Simulation summary

Within r2SCAN, Dy<sub>2</sub>Mo<sub>2</sub>O<sub>7</sub>(110) (Fd-3m, no. 227) is found to have an E<sub>surf</sub> of 1.39 J/m².

Experiment gives GdFeO3 (Pnma) a bulk modulus of 182.9 GPa (orthorhombic perovskite, single crystal, high-pressure single-crystal X-ray diffraction). GdFeO3 (Pnma) was studied in r2SCAN, where its bulk modulus K equals 190 GPa.

Y<sub>2</sub>PbTe (I4<sub>1</sub>/amd, no. 141) was studied in G0W0 from HSE06 with spin-orbit coupling, where its signed inversion gap at the G0W0 level (negative when bands are inverted) equals 0.35 eV and its energy margin of the class assignment at the G0W0 level equals 0.35 eV.

Measurements on LiOH (P4/nmm) find a density of 1.46 g/cm³ (293 K) and a cohesive energy of 1111.1 kJ/mol (standard enthalpy of atomisation at 298 K). lithium hydroxide (LiOH) (P4/nmm, no. 129) was studied in r2SCAN+rVV10, where its mass per unit volume equals 1.56 g/cm^3, its energy relative to competing phases equals 7 meV atom⁻¹ and its cohesion energy equals 3.93 eV/atom.

ThB<sub>2</sub>C(01-12) (R-3m, no. 166) was studied in r2SCAN, where its work function φ equals 3.07 eV.

Th<sub>2</sub>TiAl<sub>3</sub> (R-3m, no. 166) was studied in derived from the RPA on the volume (on r2SCAN's orbitals), where its RPA partial density of Th equals 5.72 g/cm^3.

Within HSE06+D3, ZnBe2Te3 (Cc) is found to have a computed E<sub>g</sub> (direct) of 3.00 eV, a mass per unit volume of 5.57 g/cm^3 and an energy relative to competing phases of 12 meV atom⁻¹.

huntite-type neodymium gallium borate was studied in r2SCAN+rVV10, where its enthalpy of formation equals -2.64 eV/atom.

Within diffusion Monte Carlo on cohesion (with LDA's fixed nodes), MgSiAsP (I2<sub>1</sub>2<sub>1</sub>2<sub>1</sub>, no. 24) is found to have a diffusion Monte Carlo cohesive energy of 3.58 eV/atom.

Ba₂Cu₃NdO₆ (P4/mmm, no. 123) was studied in r2SCAN+DMFT at 600 K with a fixed double counting (remark: 4f levels left out), where its DMFT magnetic-ion character of the band-edge states (lesser of the two edge values, 0 if there is no gap or a broad band defines it) equals 0.00 %.

Within r2SCAN, the (311) surface of spinel CdCr2S4 (Fd-3m) (remark: may be polar) is found to have an E<sub>surf</sub> of 0.88 J/m².

Within r2SCAN+rVV10, aluminum sulfide (Al<sub>2</sub>S<sub>3</sub>) (Imm2, no. 44) is found to have a cell volume per atom of 21.4 Å^3/atom.

Cd<sub>2</sub>Si<sub>2</sub>Sb<sub>3</sub>P (C2, no. 5) was studied in G0W0 from r2SCAN, where its minimum direct band gap E<sub>g</sub> (G0W0 on r2SCAN) equals 1.10 eV and its energy of the minimum direct gap above E<sub>g</sub> in r²SCAN-based G₀W₀ equals 0.00 eV.

Ca<sub>3</sub>Au<sub>2</sub>Ge<sub>3</sub> (Cmcm, no. 63) was studied in r2SCAN, where its computed energy band gap equals 0.00 eV.

Ag3AsSe4 (Pmn21) was studied in r2SCAN (remark: the crystal is unstable), where its exothermicity of the O<sub>2</sub> uptake reaction equals 4.52 eV per molecule.

LiMn<sub>4</sub>N<sub>4</sub> (I4/m, no. 87) was studied in r2SCAN, where its cell volume per atom equals 10.4 Å^3/atom.